Calculated properties

Q: What does DFT-HSE06 give for GaNb (Cmcm) (remark: without LO-TO splitting)?
A: The top optical phonon is 306 cm-1.

Q: What does CHGNet 0.3.0 (machine-learned potential) give for WO3 (Pbcn) (+1% uniaxial strain along [100], other dimensions held) (remark: without LO-TO splitting)?
A: The top optical phonon is 1047 cm-1.

Task: estimate the DFT-PBEsol result for NiPtCa2Ge2 (P-4m2) (remark: without LO-TO splitting).
Answer: top optical phonon 222 cm-1

Task: estimate the DFT-HSE06 result for KRb2CsH4 (P4/mmm) (-4.5% biaxial strain in the (001) plane, other dimensions held) (remark: without LO-TO splitting).
Answer: top optical phonon 741 cm-1

Q: What does HSE12 give for Al2Ga2ScN5 (R3m) (+1% biaxial strain in the (0001) plane) (remark: without LO-TO splitting)?
A: The top optical phonon is 820 cm-1.

Q: What does PET-OMAD-S (machine-learned potential) give for Ir2Ru (P-3m1) (remark: without LO-TO splitting)?
A: The top optical phonon is 225 cm-1.

Task: estimate the r²SCAN+D3(BJ)-ATM result for InTlRb2O4 (P2/m) (+2% biaxial strain in the (010) plane, other dimensions held) (remark: without LO-TO splitting).
Answer: top optical phonon 452 cm-1

Q: What does DFT-HSE06 give for RuNb2 (P-3m1) (at 2 GPa) (remark: without LO-TO splitting)?
A: The top optical phonon is 259 cm-1.

Task: estimate the SevenNet-0 (machine-learned potential) result for GaIr2Y2 (Immm) (remark: without LO-TO splitting).
Answer: top optical phonon 190 cm-1

Task: estimate the rVV10 result for O1-NiO2 (P-3m1) (+2.4% shear strain between [1-100] and [0001]) (remark: doubtful: it relaxed to a cell whose proportions differ from the given one's by over 8%; without LO-TO splitting).
Answer: top optical phonon 617 cm-1

Q: What does Stillinger-Weber (force field) give for ZnHg3SeTe3 (Pmm2) (+1.6% biaxial strain in the (001) plane) (remark: without LO-TO splitting)?
A: The top optical phonon is 256 cm-1.

Q: What does BEEF-vdW give for N (P6_3/mmc) (+3% uniaxial strain along [11-20]) (remark: without LO-TO splitting)?
A: The top optical phonon is 2429 cm-1.
When unstrained N2 (Pa-3) is measured, the highest zone-centre phonon is 2328 cm⁻¹ (Raman).